NbCrSi (P-62m), ε = +1.6% along [11-20], all other strain components zero
functional: DFT-PBE
⟨dNN⟩: 2.491 Å
shortest Cr nearest-neighbour distance: 2.374 Å
maximum first-shell bond length around chromium: 2.961 Å

TaV4CN4 (P3m1)
functional: MACE-MPA-0 (machine-learned potential)
E_f: -0.79 eV atom⁻¹

ZnIn2Te4 (I-4), -1.6% biaxial strain in the (001) plane
functional: DFT-PBE
cell volume per atom: 34.6 Å³/atom

ordered Mg0.75Hg0.25O (Cm)
functional: HSE06@PBE
calculated band gap Eg: 1.91 eV

4H-GeC (P63mc), +1% biaxial strain in the (0001) plane
functional: DFT-r2SCAN
lattice constant a: 3.259 Å
cell parameter along the c axis: 10.56 Å
volumetric mass density: 5.786 g cm⁻³
⟨dNN⟩: 1.986 Å
shortest C nearest-neighbour distance: 1.980 Å
maximum first-shell bond length around carbon: 1.993 Å

CaPbZr2O6 (Amm2)
functional: DFT-PBEsol
maximum first-shell bond length around zirconium: 2.286 Å

RuNiAl3 (I4mm)
functional: DFT-PBE
remark: without LO-TO splitting
maximum zone-center phonon frequency (no LO-TO splitting): 411 cm^-1

tetragonal perovskite KNbO3, ε = -2.25% along [110], all other strain components zero
functional: r2SCAN+D3(BJ)-ATM
minimum optical phonon frequency ω_min at the Γ point (imaginary modes negative): 50.08 cm^-1
orientationally averaged electronic relative permittivity εr,∞: 5.074
n∞ (orientational average): 2.253
experiment: unstrained KNbO3 (Amm2): electronic permittivity = 4.5 (single crystal, at 1060 nm, square of refractive index at 1.06 um); unstrained KNbO3 (amorphous): refractive index = 2.119 (barrier layer amorphised by He ion implantation, waveguide mode profiling)

Pb2MnMoO6 (C2/m)
functional: PBE+U
cell volume per atom: 13.6 Å³/atom

HfTa2NbN4 (P2/m)
functional: PW91
cell volume per atom: 11.1 Å³/atom

ordered Ge0.25Si0.75O2 (P3), under 6 GPa pressure
functional: DFT-PBEsol
cell volume per atom: 14.3 Å³/atom

ordered Hf0.5Zr1.5VN3 (P-3m1)
functional: DFT-r2SCAN
remark: doubtful
calculated band gap Eg: 0.00 eV

Cu2AgSn (Fm-3m), +3% shear, axes [110] and [001]
functional: DFT-PBEsol
DOS near EF (about ±0.2 eV): 0.215 states/eV per atom
⟨vF⟩: 12.35 10⁵ m/s
strain energy: 2.640 meV per atom
shear component of the stress tensor: 1.847 GPa

Co3Al5 (Pm), biaxially strained by -1% in the (001) plane
functional: DFT-PBEsol
cell volume per atom: 12.4 Å³/atom

CoAg (P63/mmc), non-spin-polarized
functional: SCAN
remark: doubtful
DOS near EF (about ±0.4 eV): 1.927 states/eV per atom

LiGaO2 (P4/mmm), ε = +1.6% along [001], all other strain components zero
functional: GW (G0W0 from PBEsol)
calculated min. direct gap: 3.198 eV
experiment: unstrained LiGaO2 (Pna21): band gap = 5.6 eV (powder, optical band gap)